At the HSE06 level, the (100) surface plane of ordered Mg0.2Cd0.8O in I-4 (3.9 Å thick film) shows a calculated minimum direct band gap of 1.978 eV.
At the r2SCAN level, the (11-20) surface plane of CaZnPH in R-3m (6.0 Å thick film) shows a calculated minimum direct band gap of 1.464 eV.
At the HISS level, the (11-20) surface plane of ordered Hg0.8Zn0.2Se0.4Te0.6 in R3m (4.4 Å thick film) shows a calculated minimum direct band gap of 2.347 eV.
At the TM level, the (001) surface plane of Ca3InN3 in Cmcm (12.5 Å thick film) shows a calculated minimum direct band gap of 0.312 eV.
At the HSE06 level, the (101) surface plane of ThCl4 (thorium chloride) in I41/a (11.5 Å thick film) shows a calculated minimum direct band gap of 5.608 eV.
At the HSE06+D3 level, a freestanding sheet of Na2PdCl6 (disodium hexachloropalladate) in R-3 (3-layer) shows a calculated minimum direct band gap of 3.036 eV.
At the r2SCAN+rVV10 level, the (110) surface of BeH2 in I-42d (5.6 Å film) shows a calculated minimum direct band gap of 4.895 eV.
According to HISS, Sb2Te3 in P-3m1 has a calculated minimum direct band gap of 0.703 eV.
According to HSE06, the (110) surface of CdSnBi2 in I-42d (7.1 Å film) has a calculated minimum direct band gap of 0.608 eV.
According to HSEsol, the (110) surface of NaCaCoH6 in F-43m (7.3 Å film) has a calculated minimum direct band gap of 4.251 eV.
At the HSE06@PBE level, the (10-10) surface plane of hexagonal lithium iodate (9.4 Å thick film) shows a calculated minimum direct band gap of 5.269 eV.
At the LDA level, YS2 in C2/m shows a calculated minimum direct band gap of 1.994 eV.
At the HSEsol level, the (110) surface of Pb2SSe in I41/amd (8.5 Å film) shows a calculated minimum direct band gap of 1.878 eV. As measured, bulk PbS0.5Se0.5 (alloy, Fm-3m) has a band gap of 0.33 eV (300 K).
According to HSE06, the (010) surface plane of ordered Hg0.4Zn0.6S0.8Se0.2 in Cm (5.9 Å thick film) has a calculated minimum direct band gap of 2.525 eV.
According to HSE03, L21 TiFe2Si has a calculated minimum direct band gap of 1.887 eV. In the lab, TiFe2Si (full Heusler L2_1, Fm-3m) shows a band gap of 0.4 eV (film, 300 K, optical absorption).
According to HSE06, the (100) surface plane of Mg3S2Se in Immm (3.7 Å thick film) has a calculated minimum direct band gap of 3.021 eV.
At the HSE06 level, the (100) surface plane of FrCuO2 in Cmcm (13.7 Å thick film) shows a calculated minimum direct band gap of 3.125 eV.
At the HSE12s level, HfSTe in P3m1 shows a calculated minimum direct band gap of 1.166 eV.
At the mBEEF level, K5AuP2 in R-3m shows a calculated minimum direct band gap of 1.822 eV.
At the PBEsol level, the (100) surface of Sr2ZnWO6 in I4/m (11.1 Å film) shows a calculated minimum direct band gap of 2.469 eV.
At the r2SCAN+D3(BJ) level, a sheet of HfPtSe2Te2 in Cm (1 layer) shows a calculated minimum direct band gap of 0.794 eV.
According to HSE06, the (010) surface of Tl2Se3 in C2/c (6.3 Å film) has a calculated minimum direct band gap of 1.515 eV.
According to HSE12s+SOC, the (100) surface of Ba2GaSnAs in P21/m (7.5 Å film) has a calculated minimum direct band gap of 0.570 eV.
At the HSE06 level, the (010) surface plane of Cu2GeS3 (copper germanium sulphide) in Imm2 (16.5 Å thick film) shows a calculated minimum direct band gap of 0.714 eV. As measured, bulk Cu2GeS3 (Cc) has a band gap of 1.59 eV (exciton photoluminescence).
According to BEEF-vdW, ordered Zr0.5Ti0.5PtSi in R3m has a calculated minimum direct band gap of 1.351 eV.
At the TM level, the (11-20) surface plane of SrPtTeO6 in P312 (7.9 Å thick film) shows a calculated minimum direct band gap of 0.653 eV.
At the r2SCAN level, the (100) surface plane of Cs2MgSnTe4 in I-42m (4.5 Å thick film) shows a calculated minimum direct band gap of 1.915 eV.
At the r2SCAN level, the (11-20) surface plane of BaPtTe in P63/mmc (6.9 Å thick film) shows a calculated minimum direct band gap of 0.667 eV.
At the rVV10 level, Li2PdBr6 in P-31m shows a calculated minimum direct band gap of 0.953 eV.
At the optB88-vdW level, the (11-20) surface of Cs4ZnAs2 in R-3m (12.3 Å film) shows a calculated minimum direct band gap of 0.543 eV.
At the HSE12 level, the (11-20) surface plane of RbCaCO3F in P-6m2 (12.8 Å thick film) shows a calculated minimum direct band gap of 5.873 eV.
At the HISS level, the (100) surface plane of anti-Ruddlesden-Popper Na4OI2 (11.6 Å thick film) shows a calculated minimum direct band gap of 3.934 eV.